K3Er2SbTe6 (C2/m) by HSE06 (remark: 4f levels left out) → computed least direct gap 2.61 eV, computed band gap with spin-orbit coupling 2.32 eV, computed least direct gap with spin-orbit coupling 2.39 eV
Sr2Ca2IrO6 (C2) by HSE06 → computed least direct gap 1.28 eV
Rb3MgNi2F9 (P-3m1) by HSE06 → computed least direct gap 6.40 eV
Ba2LaSbO6 (Pn-3) by HSE06 → computed least direct gap 5.81 eV, computed band gap with spin-orbit coupling 5.81 eV, computed least direct gap with spin-orbit coupling 5.81 eV
AgPtAuO4 (Imma) by HSE06 → computed least direct gap 1.12 eV, computed band gap with spin-orbit coupling 0.93 eV, computed least direct gap with spin-orbit coupling 1.17 eV
Cu2GaSbS4 (Pmn21) by HSE06 → computed least direct gap 1.62 eV, computed band gap with spin-orbit coupling 1.25 eV, computed least direct gap with spin-orbit coupling 1.58 eV
SrTiO3 (P63/mmc) by HSE06 → computed least direct gap 3.33 eV, computed band gap with spin-orbit coupling 3.33 eV [measured: SrTiO3 (cubic perovskite): band gap 3.3 eV (stated as direct at zone centre); SrTiO3 (perovskite, Pm-3m): smallest direct gap 3.75 eV (ellipsometry)]
CsGdZnS3 (Cmcm) by r²SCAN+rVV10 → computed least direct gap 3.09 eV [measured: band gap 3.7 eV]
Zn4SiS6 (Cc) by HSE06 → computed least direct gap 2.86 eV, computed band gap with spin-orbit coupling 2.85 eV
CsHg2Cl4 (P-1) by r²SCAN+rVV10 → computed least direct gap 2.78 eV, computed band gap with spin-orbit coupling 2.68 eV
C10H18O6 (P21/c) by HSE06 → computed least direct gap 7.00 eV, computed band gap with spin-orbit coupling 6.73 eV
NaTlPtO4 (Imma) by HSE06 → computed least direct gap 2.28 eV, computed band gap with spin-orbit coupling 2.27 eV, computed least direct gap with spin-orbit coupling 2.27 eV